First-principles data

HSE predicts that Bi4O7 [P-1] has a formation energy from the elements of -1.01 eV/atom.
mBEEF predicts that Ti2Ga [Immm] (remark: doubtful: it includes the strain energy of another functional's geometry) has a formation energy from the elements of -0.40 eV/atom. In experiments on Ti2Ga (P63/mmc), the formation enthalpy is -117 kJ/mol (give or take 0.015, by high-temperature direct synthesis calorimetry).